- 2-manganese tetraphosphide, at the r2SCAN geometry: DD-r²SCANH calculated least direct gap 1.13 eV; vs experiment: MnP4 (monoclinic 8-layer (8L), C2/c): band gap = 0.28 eV (single crystal, thermal gap, twice the resistivity activation energy, resistivity vs temperature)
- CsSmCdSe3 (Cmcm): HSE06 (remark: 4f levels left out) calculated least direct gap 3.00 eV; vs experiment: band gap = 2.45 eV (single crystal, (001) face)
- tetragonal barium peroxide (I4/mmm): PBE0 calculated least direct gap 4.48 eV
- half-Heusler lithium zinc phosphide: revPBE+D3 calculated least direct gap 2.09 eV
- Cs2AgSbCl6 double perovskite (Fm-3m), on the r2SCAN+rVV10 structure: GLLB-SC calculated least direct gap 3.33 eV
- CsIO3 (R3m), on the r2SCAN structure: r²SCAN with spin-orbit coupling calculated least direct gap 3.31 eV; vs experiment: band gap = 4.2 eV (powder)
- B3 aluminum arsenide: OFR2 calculated least direct gap 2.28 eV; vs experiment: smallest direct gap = 3.02 eV
- chalcopyrite copper gallium telluride: optB88-vdW calculated least direct gap 0.10 eV; vs experiment: band gap = 1.23 eV (chalcopyrite)